First-principles data

- Ru3CoAl4(100) surface in I4/mmm, 8.3 Å film: DFT-PBEsol calculated bandgap 0.0 eV
- Pb2ZnO2Cl2 in C2/m, 2D form, 2 layers: rev-vdW-DF2 calculated bandgap 2.7 eV
- Pt2Si3 in P63/mmc: DFT-PBEsol calculated bandgap 0.0 eV
- AuSn4Sb(001) surface in C2/c, 5.9 Å film: HISS calculated bandgap 0.0 eV
- PdPtGe in P4/nmm: SOGGA calculated bandgap 0.0 eV
- Sc2InN, (10-10)-cut slab, about 14 Å thick (on the ordered crystal's own axes): DFT-HSE06 calculated bandgap 0.0 eV
- Rh4Fe in I4/mmm: DFT-PBEsol calculated bandgap 0.0 eV
- K2CuO2, (110)-cut slab, about 11 Å thick (on the ordered crystal's own axes), with Hg for the outermost Cu: DFT-HSE06 (remark: doubtful) calculated bandgap 2.0 eV
- ScCuOS(101) surface in P4/nmm, 13.2 Å film: DFT-HSE06 (remark: doubtful: the cells may differ in a second way, such as a distortion that only some of them made, so their differences needn't come from the stated change) calculated bandgap 2.1 eV
- TaNi2Al3(110) surface in P4/mmm, 8.1 Å film: HISS+SOC calculated bandgap 0.0 eV
- LaZn5Ga2(010) surface in Immm, 14.1 Å film: DFT-PBEsol calculated bandgap 0.0 eV
- Nb2SnO6 in C2/c: DFT-PBEsol calculated bandgap 1.7 eV [measured: optical gap 2.33 eV (roughly, with about 2.45 eV in most powders from a flux, at an unstated temperature, by diffuse reflectance)]